Simulation summary

Calculations on zinc-blende GaAs in F-43m (-1.6% biaxial strain in the (001) plane) with PW91 (remark: without LO-TO splitting) yield an ω$_{max}$(Γ) of 263 1/cm. In the lab, unstrained GaAs (F-43m) shows a highest zone-centre phonon of 269.1 cm⁻¹ (polycrystal, 295 K, micro-Raman).
With DFT (PBE), we obtain for YCu$_{6}$Al$_{6}$ in Immm, #71 a mass density of 5.493 g/cm3, a ⟨d$_{NN}$⟩ of 2.603 Å, a lattice constant a of 5.072 Å, a b of 8.613 Å, a c lattice constant of 8.747 Å and an average Y-site bond length (20 nearest neighbors) of 3.193 Å.
Calculations on NaPdPSe4 in I4/mcm (-1% biaxial strain in the (100) plane) with DFT (PBEsol) yield a hole effective mass (harmonic mean over directions) of 1.044 m0, an E(ε) − E(0) of 1.192 meV per atom and a mean in-plane normal stress in the tension-positive convention of -0.660 GPa.
With PET-OMat-S (machine-learned potential), we obtain for Sr$_{2}$NiMoO$_{6}$ in Fm$\bar{3}$m, #225 (at 4.5 gigapascals) a V/N of 12 Å^3/atom. As measured, Sr2NiMoO6 (I4/m) at ambient pressure has a volume of 12.16 Å³/atom (diffraction).
With GW (G0W0@PBE), we obtain for Ga$_{3}$P$_{2}$As in P3m1, #156 (-0.8% (0001) biaxial strain) a calculated smallest valence-to-conduction band gap at the same k-point of 1.876 eV.
Calculations on In4Se3S in P3m1 with r²SCAN+D3(BJ) yield an E$_{form}$ of -0.7 eV per atom.
With DFT (PBE), we obtain for ScTaO$_{4}$ in Cmmm, #65 a hole effective mass (harmonic mean over directions) of 2.138 m0.
Calculations on RuCoIr$_{2}$Si$_{8}$ in P2/m, #10 with vdW-DF-cx yield a density of states within about 0.4 eV of the Fermi energy of 0.436 states/eV per atom.